DFT results

formula	symmetry	case	experimental value	method	remark	result
SSeW	R3m	2D slab, 2 layers	-	LDA	doubtful	CBM depth below vacuum 3.5 eV
GaAl7	Cmmm	neutral Al vacancy (next to 11 Al and 1 Ga), 32-atom cell, Ga-rich	-	PET-OMat-S (machine-learned potential)	-	defect formation enthalpy ΔH_f 0.5 eV
N3Sc2Y (10-10) surface	P-3m1	11.3 Å film	-	r²SCAN	-	DOS near E_F (about ±0.2 eV) 0.313 states/eV per atom
HgO4S (100) surface	Pmn21	13.1 Å film	-	GGA-PBEsol	-	CBM depth below vacuum 6.0 eV
hexagonal SZn (10-10) surface	-	9.8 Å film	SZn (phase not stated): ionisation energy 7.5 eV (photothreshold)	GGA-PBEsol	-	ionization potential 6.0 eV
AgNi (10-10) surface	R-3m	3.9 Å film	-	LDA	doubtful	DOS near E_F (about ±0.2 eV) 1.564 states/eV per atom
Ge3Si4	R3m	P substituting for Si (site 3 of 8), 4.17% P	-	GGA-PBEsol	doubtful	total magnetic moment per cell 0.228 μ_B; max. atomic spin moment m_s 0.014 μ_B
β-Cl4Th (110) surface	-	9.0 Å film	-	MACE-MPA-0 (machine-learned potential)	-	surface formation energy 0.2 J/m^2
FeB-type NiY	-	-	-	GGA-PBE	-	formation energy from the elements -0.4 eV/atom
Ag2Mg	C2/m	-	-	GGA-PBE	-	unit-cell parameter a 12.44 Å; length of lattice vector b 3.067 Å; c 5.912 Å; density 7.224 g/cm^3; average nearest-neighbor distance ⟨d_NN⟩ 2.883 Å; conventional-cell β 102.0 deg
STeW	R3m	2D slab, 2 layers	-	PBE+D3(BJ)	doubtful	ionization potential 3.2 eV
α-Sn	Fd-3m	(110) surface, 14.1 Å film, hydrogen-capped	-	GGA-PBE	-	z_max − z_min of the non-H nuclei in the slab 11.63 Å; d_min (non-H atoms only) 2.852 Å
MoSeTe	Cm	2D slab, 1 layer	-	r²SCAN+rVV10	-	calculated E_gap 1.4 eV
HfMoN2	P-6m2	-	-	GGA-PBEsol	-	formation energy from the elements -1.1 eV/atom
hcp Co (0001) surface	-	6.0 Å film	work function 5.1 eV (hcp, (0001) face, 300 K, photoemission)	r²SCAN	-	electron work function 5.1 eV
γ-GaSe	R3m	2D slab, 3 layers	GaSe (phase not stated): electron affinity 3.35 eV	PBE+D3(BJ)	-	CBM depth below vacuum 4.1 eV